[DFT (PBEsol)] Y2In3N5 in R-3m: cell volume per atom = 13 Å³ per atom
[DFT (r2SCAN)] CsCl-type ScAl: DOS within ~0.2 eV of E_F = 0.369 states/eV per atom, mean Fermi speed = 5.080 10⁵ m/s, Voigt–Reuss–Hill shear modulus = 46.60 GPa, E_Hill = 117.4 GPa, c11 = 99.92 GPa, c12 = 72.17 GPa
[DFT (PBE)] Sn7Ge3Si2 in P3m1, -2.4% uniaxial strain along [1-100]: mean lateral strain ε_lat = 0.744 %
[DFT (r2SCAN)] In2GaAs3 in Imm2 (remark: doubtful; without LO-TO splitting): highest optical phonon frequency at Γ = 248 cm-1
[DFT (r2SCAN)] cubic ordered Sn0.5Si0.5O2 in F-43m: cell volume per atom = 22 Å³ per atom
[DFT (PBEsol)] rhombohedral ordered Mg0.75Zn0.25O in R-3m (remark: doubtful: it includes the strain energy of another functional's geometry): energy per atom referenced to the P3m1 structure = -72.65 meV/atom
[DFT (PBE)] cubic SrHfO3 in Pm-3m, +0.8% uniaxial strain along [110]: crystal density = 7.331 g/cc, mean distance to the closest neighbouring atom = 2.240 angstrom, shortest O nearest-neighbour distance = 2.067 angstrom, longest center-to-vertex distance in the O coordination polyhedron = 2.074 angstrom, mean lateral strain ε_lat = -0.209 % [observed: unstrained SrHfO3 (orthorhombic perovskite, Pnma): density 7.6 g/cm³]
[SCAN] B1 ScN: theoretical E_g^dir = 1.342 eV [observed: smallest direct gap 2.1 eV (rock-salt)]
[DFT (PBE)] TiSiC2 in P63mc (remark: without LO-TO splitting): highest optical phonon frequency at Γ = 783 cm-1
[DFT (PBEsol)] tetragonal LaBiAl2O6 in I-42m: electron band mass = 0.29 m₀
[DFT (LDA)] PbGePBr in Pmn21: cell volume per atom = 24 Å³ per atom
[SCAN] tetragonal Ca2SbTaO6 in P4/mmm (remark: doubtful: it includes the strain energy of another functional's geometry): formation energy = -2.5 eV per atom
[DFT (LDA)] In2PBr in R3m: cell volume per atom = 30 Å³ per atom
[DFT (PBEsol)] GaAl2B3N6 in Cm, -3% uniaxial strain along [100]: longest center-to-vertex distance in the Ga coordination polyhedron = 1.877 angstrom, mean lateral strain ε_lat = 0.654 %
[DFT (PBEsol)] zinc-blende InAs in F-43m, -0.75% uniaxial strain along [111] (remark: without LO-TO splitting): highest optical phonon frequency at Γ = 210 cm-1 [observed: unstrained InAs (zinc blende, F-43m): highest zone-centre phonon 217.3 cm⁻¹ (300 K, Raman)]
[DFT (PBEsol)] orthorhombic HfVSe4 in Cmmm: cell parameter a = 8.648 angstrom, lattice parameter b = 8.767 angstrom, c = 3.610 angstrom, crystal density = 6.617 g/cc, mean distance to the closest neighbouring atom = 2.497 angstrom, shortest Hf nearest-neighbour distance = 2.583 angstrom
[hybrid DFT (HSE06)] trigonal ordered WSe1.5Te0.5 in P3m1: theoretical energy gap = 1.3 eV
[DFT (PBE)] In5PAs2Sb2 in Imm2, +3% biaxial strain in the (001) plane, other dimensions held: energy difference ΔE with respect to the unstrained lattice = 16.35 meV/atom, mean in-plane stress σ_∥ (positive = tensile) = 2.592 GPa
[DFT (LDA)] Hg4ICl7 in Pm (remark: doubtful): harmonic average of the effective mass of holes over crystal directions = 0.627 m₀
[DFT (PBEsol)] tetragonal CaVS3 in P4mm, spins ferromagnetic: magnetic moment = 0.2 μB per atom
[DFT (PBEsol)] trigonal ZrMoN2 in P-3m1, at 7.5 GPa: cell parameter a = 2.907 angstrom, c = 5.777 angstrom, crystal density = 8.452 g/cc, mean distance to the closest neighbouring atom = 2.188 angstrom, shortest N nearest-neighbour distance = 2.162 angstrom, longest center-to-vertex distance in the N coordination polyhedron = 2.268 angstrom
[hybrid DFT (HSE06)] wurtzite GaSb in P63mc, at 4 GPa: theoretical energy gap = 0.9 eV [observed: GaSb (P63mc): band gap 0.84 eV (nanostructure, monochromated valence EELS onset)]
[r2SCAN+SOC] hexagonal TaC in P63mc (remark: doubtful: it includes the strain energy of another functional's geometry): formation energy = -0.2 eV per atom [observed: TaC (Fm-3m): formation enthalpy -0.7442 eV/atom (298 K)]
[SevenNet-0 (machine-learned potential)] tetragonal Ge2Zn3As2O2 in I4/mmm: cell volume per atom = 16 Å³ per atom
[DFT (LDA)] orthorhombic ordered Hf0.5Ti0.5Si in Cmmm: DOS within ~0.2 eV of E_F = 0.467 states/eV per atom
[HSE06@PBE] monoclinic InAlO3 in C2/m: theoretical energy gap = 3.6 eV
[DFT (r2SCAN)] CdZnSeS in Pmm2, -1% biaxial strain in the (001) plane: cell volume per atom = 24 Å³ per atom
[DFT (PBEsol)] rhombohedral YGa3O6 in R3, -2% biaxial strain in the (0001) plane: theoretical E_g^dir = 2.973 eV
[DFT (r2SCAN)] ScIn2GaO6 in R3, +1.5% biaxial strain in the (0001) plane: electron band mass = 0.29 m₀
[DFT (LDA)] tetragonal ordered InTe0.5Se0.5 in P4/mmm, at 3 GPa: cell volume per atom = 24 Å³ per atom
[PET-OMat-S (machine-learned potential)] hexagonal Ti4AlN3 in P63/mmc: cell volume per atom = 11 Å³ per atom [observed: volume 11.33 Å³/atom (diffraction)]
[DFT (PBEsol)] Ca2FeMoBi4 in P-4m2, at 4.5 GPa: theoretical energy gap = 0.0 eV